{"compound": "monoclinic LaWN3 (lanthanum tungsten nitride)", "space_group": "P21/m, No. 11", "method": "PBEsol", "theoretical minimum vertical band gap [eV]": 1.683, "experiment": "LaWN3 (R3c): smallest direct gap = 2.2 eV (powder)"}
{"compound": "monoclinic BiSb3SeTe5", "space_group": "Pm, No. 6", "method": "vdW-DF3-opt2", "formation energy [eV/atom]": -0.17}
{"compound": "cubic Ti6AgIn", "space_group": "Pm-3, No. 200", "method": "PBEsol", "D(E) averaged from about 0.4 eV below to about 0.4 eV above EF [states/eV per atom]": 1.186, "Voigt–Reuss–Hill shear modulus [GPa]": 63.48, "Young's modulus (Voigt–Reuss–Hill average) [GPa]": 162.6, "stiffness matrix element C11 [GPa]": 231.3, "stiffness matrix element C12 [GPa]": 69.87, "stiffness matrix element C44 [GPa]": 54.04}
{"compound": "monoclinic K4AuI2Cl", "space_group": "P2/m, No. 10", "method": "MACE-MPA-0+D3(BJ) (machine-learned potential)", "incompressibility [GPa]": 16}
{"compound": "orthorhombic Cd2Mg2STe3", "space_group": "Amm2, No. 38", "method": "MGGAC", "electron band mass [mₑ]": 0.24}
{"compound": "monoclinic Rb2CsKAg4S4", "space_group": "C2/m, No. 12", "method": "HSE06", "lowest zone-center optical phonon frequency (negative if imaginary) [cm^-1]": 43.86}
{"compound": "RhBr3", "space_group": "C2/m", "system": "at 2 GPa", "method": "HSE06+D3", "lowest zone-center optical phonon frequency (negative if imaginary) [cm^-1]": 79.60}
{"compound": "rhombohedral In3GaP3Sb", "space_group": "R3m, No. 160", "system": "+3% uniaxial strain along [1-100], other dimensions held", "method": "PET-OMat-S (machine-learned potential)", "strain energy Es [meV/atom]": 7.564, "stress along the uniaxial loading direction (positive for tension) [GPa]": 2.889}
{"compound": "cubic Mo7Ir", "space_group": "Pm-3, No. 200", "system": "on the lattice of Ta7Ir", "method": "r²SCAN", "⟨dNN⟩ [Å]": 2.667, "mean distance between the Mo site and its first-shell neighbors [Å]": 3.011}
{"compound": "tetragonal Rh3Pt3Au2Zn4", "space_group": "I4/mmm, No. 139", "system": "-1.6% uniaxial strain along [001]", "method": "r²SCAN", "lowest zone-center optical phonon frequency (negative if imaginary) [cm^-1]": 69.23}
{"compound": "tetragonal Zr2TiHfN4", "space_group": "I4/mmm, No. 139", "method": "rev-vdW-DF2", "remark": "doubtful: it includes the strain energy of another functional's geometry", "formation energy [eV/atom]": -2.01}
{"compound": "cubic Rb2NaMgF6", "space_group": "Fm-3m, No. 225", "method": "HSE06", "isotropic aggregate VP [km/s]": 3.996, "transverse wave speed cT in a polycrystalline solid [km/s]": 1.927, "Debye temperature ΘD from the average sound velocity [K]": 258.1}